Calculated properties

At the LDA (VWN) level, VZr2S3Se3 (R3) shows a magnetic moment per atom of 0.12 μB/atom.

According to PET-MAD-S 1.6 (machine-learned potential), Pb₃ZnTe₄ (R-3m) has a lowest zone-centre optic mode frequency (negative when imaginary) of -36.98 cm⁻¹.

At the PBEsol level, AgCuIn (P-6m2) shows an atomic volume of 16.7 A^3/atom.

At the HSE06 level, Hf₄SnSe₆Te₄ (P3m1) (remark: doubtful: it includes the strain energy of another functional's geometry) shows a formation enthalpy of -1.10 eV/atom.

According to PET-OMat-S (machine-learned potential), Zr4RhPdP2 (Pm) (remark: without LO-TO splitting) has an ω_max(Γ) of 316 cm⁻¹.

At the OFR2 level, Mo2RhCo (P4/mmm) shows a formation enthalpy of -0.06 eV/atom.

According to PET-OMat-S (machine-learned potential), CrPt₅ (Pm) (uniaxially strained by -1.2% along [010]) has an atomic volume of 15.2 A^3/atom.

At the r2SCAN+rVV10 level, 6R-TaSe2 (R3m) shows a DOS near EF (about ±0.2 eV) of 0.599 states/eV per atom.

According to r²SCAN, Mg₄NiSTe₄ (I-4) has an atomic volume of 29.6 A^3/atom.

According to r2SCAN+rVV10, Li₂BaSiO₄ (I-42m) (under biaxial strain of -1% in the (100) plane) has an average electron effective mass of 0.53 m₀.

According to LDA, D019 V₃Sn has a DOS near EF (about ±0.2 eV) of 1.409 states/eV per atom.

At the N12 level, ordered TiSe₁.₇₅Te₀.₂₅ (P3m1) (remark: doubtful: it includes the strain energy of another functional's geometry) shows a formation enthalpy of -1.00 eV/atom.

According to PBEsol, YZrGe (I4/mmm) has an atomic volume of 22.1 A^3/atom.

At the vdW-DF2 level, VSe₂ (P6₃mc) (at the lattice parameters of TaSe₂) shows a magnetic moment per atom of 0.33 μB/atom.

According to PBEsol, TlSnBi (I4mm) has a formation enthalpy of 0.02 eV/atom.

At the B1WC level, Li₂SrGeS₃Se (Cm) (at the lattice parameters of Li₂BaGeS₃Se) shows a theoretical Eg^dir of 3.081 eV.

According to PET-OMat-S (machine-learned potential), CrNb₂CN₂ (I4/mmm) has an elastic constant C44 of 64.39 GPa, an isotropic Poisson ratio (VRH) of 0.307, a polycrystalline longitudinal elastic wave velocity vl of 7.017 km s⁻¹, a shear sound speed (polycrystalline) of 3.701 km s⁻¹ and a ΘD (elastic) of 559.9 K.

According to r²SCAN, ordered Sn₀.₆Ge₀.₄ (Imm2) ([001] axis strained by -1.5%, remaining dimensions unchanged) has an average nearest-neighbor distance ⟨dNN⟩ of 2.613 Å, a min. Sn–1NN distance of 2.643 Å and a distance from Sn to its farthest first-shell neighbor of 2.814 Å.

According to r²SCAN, CoNi₃Si₄ (Pmc2₁) has a unit-cell edge length b of 5.659 Å, a calculated density of 6.114 g/cm^3, an average nearest-neighbor distance ⟨dNN⟩ of 2.258 Å, a min. Ni–1NN distance of 2.265 Å and a distance from Ni to its farthest first-shell neighbor of 2.714 Å.

At the TM level, BeCdO₂ (I-42d) shows an atomic volume of 10.4 A^3/atom.

At the HSE06 level, Ca3MnBi2O9 (P-3m1) shows a theoretical electronic band gap of 0.00 eV.

According to PET-MAD-S 1.6 (machine-learned potential), GaAl4N5 (I4/m) has a lowest zone-centre optic mode frequency (negative when imaginary) of 231.5 cm⁻¹.

According to PET-OMat-S (machine-learned potential), Ta₅V₃N₆ (C2/m) has an atomic volume of 11.2 A^3/atom.

At the r²SCAN level, V₃HgN₂ (P6₃/mmc) shows an atomic volume of 11.5 A^3/atom.

At the HSE06 level, SiO₂ (P1) ([100] axis strained by +2%, remaining dimensions unchanged) shows an average nearest-neighbor distance ⟨dNN⟩ of 1.615 Å, a min. Si–1NN distance of 1.603 Å and a distance from Si to its farthest first-shell neighbor of 1.637 Å.

According to BEEF-vdW, Pt₅PdZn₄ (P4/mmm) has a DOS near EF (about ±0.2 eV) of 0.442 states/eV per atom.

At the r2SCAN+SOC level, UReB₃ (P6₃/mmc) (uniaxially strained by +2.4% along [11-20]) shows an atomic volume of 11.5 A^3/atom. When unstrained UReB3 (P63/mmc) is measured, the volume is 11.40 Å³/atom (diffraction).

At the PBEsol level, a nanosheet of InSiTe₃ (strained +3% along both in-plane axes) shows a hole effective mass (harmonic mean over directions) of 0.355 m₀, a strain energy of 15.48 meV/atom and an avg. in-plane σ2D (tension > 0) of 1.825 N/m.

According to HSE06, UCu₂ (Cmcm) has a DOS near EF (about ±0.2 eV) of 0.574 states/eV per atom, a degree of spin polarisation around EF of 18.25 % and a largest on-site spin moment of 2.670 μ_B.

At the AM05 level, Cu₃In₂ (Fddd) (remark: doubtful: it includes the strain energy of another functional's geometry) shows a formation enthalpy of 0.22 eV/atom.

According to SevenNet-l3i5 (machine-learned potential), Ni₂AgCuSn₄ (P-3m1) has an atomic volume of 19.4 A^3/atom.

According to PET-OMat-S (machine-learned potential), MoPt₃Co₂ (P-6m2) has a formation enthalpy of -0.06 eV/atom.